DFT results

1. SnPdLu (space group P-62m): r2SCAN mean atomic volume 20.8 Å3/atom
2. IrAsSe (space group P213): r2SCAN mean atomic volume 17.8 Å3/atom
3. MoB (space group I41/amd): r2SCAN mean atomic volume 10.3 Å3/atom; vs experiment: volume = 10.23 Å³/atom (diffraction)
4. LaScC (space group Pmmn): PET-OMat-S (machine-learned potential) mean atomic volume 23.1 Å3/atom
5. Hf4AsN2S (space group P-6m2): PBEsol mean atomic volume 14.4 Å3/atom
6. Al4InP2As3 (space group R3m): r²SCAN+D3(BJ)-ATM mean atomic volume 22.7 Å3/atom
7. Pt5Rh (space group Cmmm), -3% (010) biaxial strain: r2SCAN mean atomic volume 14.7 Å3/atom
8. Pd7Hg (space group Fm-3m): HSE06 mean atomic volume 15.5 Å3/atom
9. Sn4PdPt (space group P4/mmm): PBEsol mean atomic volume 22.4 Å3/atom
10. C3S2 (space group Cmce), at a pressure of 2 GPa: optPBE-vdW mean atomic volume 18.7 Å3/atom
11. AlGa2Y2Sb5 (space group R3m): PBEsol mean atomic volume 33.0 Å3/atom
12. PdZr2Sb3 (space group P-4m2): SCAN mean atomic volume 22.1 Å3/atom
13. TaNa2RbSe4 (space group I-42m), at a pressure of 8 GPa: SCAN+rVV10 mean atomic volume 24.5 Å3/atom
14. GaTa2Si (space group R3m): HSE06 mean atomic volume 17.3 Å3/atom
15. Mo2WS2Se4 (space group Cm): HSE06+D3(BJ) mean atomic volume 18.1 Å3/atom
16. CuPN2 (space group I-42d), uniaxially strained by +1.5% along [110]: SG4 mean atomic volume 9.5 Å3/atom